DFT results

When CaY3 (No. 25) is calculated with HISS, the theoretical energy gap is 0.0 eV.
We ran AM05 on Mo2IrRh (Pmm2) and found that its near-Fermi-level density of states (DOS, window half-width ≈ 0.2 eV) is 0.707 states/eV per atom and its mean Fermi velocity ⟨vF⟩ is 5.278 10⁵ m/s.
We ran hybrid DFT (HSE06) on HfPd6Cd (No. 123) (remark: without LO-TO splitting) and found that its highest Γ-point phonon frequency is 193 cm^-1.
When GeSb2Se4 (No. 166) (at 0.5 GPa) is calculated with hybrid DFT (HSE06), the theoretical smallest valence-to-conduction band gap at the same k-point is 0.342 eV.
When MnFePt2 (No. 119) is calculated with TM, the magnetization M is 0.1 μ_B/atom.
We ran DFT (PBEsol) on WNi2 (No. 63) and found that its electron-phonon resistivity at 300 K is 17 μΩ·cm.
When LaYCu2O6 (No. 155) is calculated with HSEsol, the theoretical energy gap is 0.0 eV.
We ran rVV10 on hcp argon (at 2 GPa) and found that its mean atomic volume is 28 A^3/atom.
When Ga6P3SbAs2 (Cm) is calculated with GFN1-xTB (tight binding), the mean atomic volume is 24 A^3/atom.
When HgInPSe (No. 160) is calculated with DFT (r2SCAN), the mass density is 6.449 g/cm3, the nearest-neighbor distance averaged over all atoms is 2.536 angstrom and the P–neighbour distance averaged over the 4 closest atoms is 2.541 angstrom.
We ran vdW-DF3-opt2 on AgCd2GaSe2S2 (No. 42) and found that its mean atomic volume is 25 A^3/atom.
We ran DFT (r2SCAN) on CsAgPbF6 (P312) and found that its formation energy from the elements is -2.2 eV/atom.
We ran DFT (r2SCAN) on SrNiF6 (No. 166) (-4.5% biaxial strain in the (11-20) plane) and found that its theoretical smallest valence-to-conduction band gap at the same k-point is 2.231 eV.
We ran rMS-RPBEl on ordered ZnS0.4Se0.2Te0.4 (No. 160) (remark: doubtful: it includes the strain energy of another functional's geometry) and found that its formation energy from the elements is -0.5 eV/atom.
When silicon disulfide (No. 58) is calculated with DFT (PBEsol), the theoretical energy gap is 0.5 eV.
We ran r2SCAN+SOC on Ti3C2 (P-3m1) and found that its near-Fermi-level density of states (DOS, window half-width ≈ 0.2 eV) is 0.666 states/eV per atom.
When SrMgSi3 (No. 119) is calculated with DFT (PBEsol), the mean atomic volume is 20 A^3/atom.
We ran MACE-MPA-0 (machine-learned potential) on ordered NbTaGe0.5Si0.5 (No. 99) and found that its mean atomic volume is 17 A^3/atom.
We ran DFT (r2SCAN) on ScRuNiGa (No. 216) and found that its mass density is 8.083 g/cm3, its nearest-neighbor distance averaged over all atoms is 2.636 angstrom, its a is 6.087 angstrom and its mean bond length between the Ga site and its 8 nearest neighbours is 2.636 angstrom.
We ran SG4 on Rb2PoBr6 (No. 87) and found that its bulk modulus is 7 GPa.
We ran SCAN0 on sodium hexafluorohafnate (No. 162) and found that its theoretical energy gap is 10.9 eV.
We ran DFT (PBEsol) on CaLaIn4 (Imm2) (-1% uniaxial strain along [100]) and found that its softest optical mode frequency at q = 0 (negative if unstable) is 35.53 cm^-1.
When LaY3O8 (No. 8) is calculated with hybrid DFT (HSE06), the mean atomic volume is 13 A^3/atom.
When FeNbF6 (No. 225) (-0.5% biaxial strain in the (001) plane) is calculated with PET-OMat-S (machine-learned potential), the mean atomic volume is 17 A^3/atom. Measurements on unstrained FeNbF6 (R-3) find a volume of 14.92 Å³/atom (diffraction).
We ran hybrid DFT (HSE06) on Rb2CuAgZn2Se4 (No. 12) (-1.6% uniaxial strain along [100]) and found that its theoretical smallest valence-to-conduction band gap at the same k-point is 2.804 eV.
When Fr2MoOI5 (No. 107) is calculated with TPSS (remark: not the ground state), the magnetization M is 0.1 μ_B/atom.
We ran hybrid DFT (HSE06) on BaAg2GeSSe3 (No. 1) (-1% uniaxial strain along [100]) and found that its softest optical mode frequency at q = 0 (negative if unstable) is 28.47 cm^-1.
We ran hybrid DFT (HSE06) on AgIr2Sn2 (No. 164) and found that its softest optical mode frequency at q = 0 (negative if unstable) is 75.04 cm^-1.
When Rb2NaCaF6 (No. 225) is calculated with hybrid DFT (HSE06), the Voigt–Reuss–Hill shear modulus is 7.82 GPa, the aggregate Young's modulus Y (VRH) is 21.74 GPa, the elastic constant C11 is 54.95 GPa, the elastic constant C12 is 21.99 GPa, the elastic constant C44 is 4.50 GPa and the ν (Hill average) is 0.390.
We ran vdW-DF2 on NiAs-type barium oxide (No. 194) (-1% biaxial strain in the (10-10) plane) (remark: without LO-TO splitting) and found that its highest Γ-point phonon frequency is 412 cm^-1. In the lab, unstrained BaO (Fm-3m) shows a highest zone-centre phonon of 146 cm⁻¹ (infrared TO mode).
We ran DFT (r2SCAN) on In3Ga2Al2Sb7 (R3m) (remark: doubtful: the gap is so narrow that the bands may be inverted) and found that its conduction-band effective mass is 0.03 m_e.
We ran PET-MAD-S 1.6 (machine-learned potential) on Cd6SSeTe4 (No. 156) and found that its mean atomic volume is 32 A^3/atom.